Simulation summary

## α-cristobalite GaPO4, (110) surface plane, slab thickness = 9.7 Å
HSE06@PBE results
calculated E_g^dir: 6.005 eV
experiment: bulk GaPO4 (P3121): band gap = 7.1 eV

## ordered CsPbI0.5Cl1.5Br (Fmmm, #69)
SevenNet-0 (machine-learned potential) results
volume per atom: 42.0 A^3/atom

## rutile CrO2 (P4_2/mnm, #136), (001) surface plane, slab thickness = 5.8 Å
DFT (LDA) results
net magnetic moment μ: 0.67 μ_B/atom

## ordered Si1.5Ge1.5N4 (Pm, #6), neutral nitrogen monovacancy (site 2 of 8), 28-atom supercell
DFT-PBEsol results
calculated widest band gap in the vicinity of the Fermi level: 1.476 eV
calculated energy separation between the highest filled and lowest empty states: 0.258 eV

## spinel ZnGa2O4 (Fd-3m), neutral Zn-on-Ga antisite, 28-atom cell, from the pure elements
SevenNet-0 (machine-learned potential) results
formation energy: 2.65 eV

## cubic GaSb, (110) surface plane, slab thickness = 4.3 Å
DFT-PBEsol results
surface energy: 0.47 J m-2

## Si6CGe5 (P3m1), Al substituting for Si (site 6 of 6), 1 in 18
DFT-PBEsol results
energy of substitution: 0.51 eV

## RuNi3Si8 (Cmmm, #65), neutral interstitial nickel, supercell size: 24 atoms, reference: pure elements
SevenNet-l3i5 (machine-learned potential) results
remark: doubtful: it relaxed to a cell whose proportions differ from the given one's by over 8%
formation energy: -0.05 eV

## CsCl-type RbBr (Pm-3m, #221)
DFT-PBEsol results
unit-cell edge length a: 4.072 Å
D_calc: 4.066 g/cc
average nearest-neighbor distance: 3.527 Å
shortest interatomic distance d_min: 3.527 Å
experiment: RbBr (face-centred cubic, Fm-3m): density = 3.35 g/cm³

## CoNiGeSi (P2_1/m, #11), (001) surface plane, slab thickness = 11.7 Å
DFT-PBEsol results
average nearest-neighbor distance: 2.285 Å
slab thickness between the outermost nuclei: 10.47 Å
shortest interatomic distance d_min: 2.266 Å

## Ge3Si2C (P3m1)
DFT (r2SCAN) results
unit-cell edge length a: 3.718 Å
c-axis length: 9.176 Å

## ordered Hf0.5Ti0.5S2 (P2/m, #10), ultrathin sheet, 1 ML
optB88-vdW results
VBM depth below vacuum: 6.38 eV

## NaSrAs (P-62m, #189)
DFT-PBEsol results
unit-cell edge length a: 7.774 Å
c-axis length: 4.556 Å
experiment: a = 7.829, c = 4.585 Å (diffraction)

## FePd (R-3m, #166), ruthenium substitutional on iron, 1 out of 16
DFT-PBE results
unit-cell edge length a: 2.721 Å
c-axis length: 13.10 Å
⟨d⟩ from the doped site to its 12 NNs: 2.716 Å
volume change per atom: 0.476 %

## CsCl-type RuTi, (110) surface plane, slab thickness = 17.2 Å
DFT (r2SCAN) results
WF: 4.51 eV

## TaNbN2 (P-6m2), Bi substituting for Nb (site 1 of 2), 1 in 12
MACE-MPA-0 (machine-learned potential) results
energy of substitution: 5.83 eV

## RuGa3 (P4_2/mnm, #136), lead substitutional on gallium (3-fold site), with 4.17% lead
DFT-PBEsol results
unit-cell edge length a: 6.466 Å
c-axis length: 6.729 Å
⟨d⟩ from the doped site to its 3 NNs: 2.655 Å
volume change per atom: 1.547 %

## ordered Hf0.5Zr0.5Mo2 (F-43m, #216), chromium substitutional on molybdenum, with 25% chromium
PBEsol+SOC results
density of states within about 0.4 eV of the Fermi energy: 0.705 states/eV per atom

## zinc blende CdO, (110) surface plane, slab thickness = 14.6 Å
DFT-PBE results
VBM depth below vacuum: 5.67 eV

## VTiCN (R3m), Nb substituting for Ti, 1 in 7
DFT-PBEsol results
unit-cell edge length a: 2.957 Å
c-axis length: 14.53 Å
⟨d⟩ from the doped site to its 6 NNs: 2.143 Å
volume change per atom: 1.166 %

## In3NPAs (P3m1), neutral P vacancy, 24-atom cell
DFT-PBEsol results
density of states within about 0.4 eV of the Fermi energy: 0.222 states/eV per atom

## cubic BAs, (110) surface plane, slab thickness = 11.9 Å
DFT-PBE results
VBM depth below vacuum: 5.12 eV

## CoCu2, (0001) film, about 13 Å thick ({111} on the underlying cubic axes), with Ag for the outermost Cu
DFT-PBE results
net magnetic moment μ: 0.56 μ_B/atom

## cubic Na3SbSe4 (I-43m, #217), (001) surface plane, slab thickness = 7.4 Å
DFT-PBEsol results
conduction band minimum below the vacuum level: 4.35 eV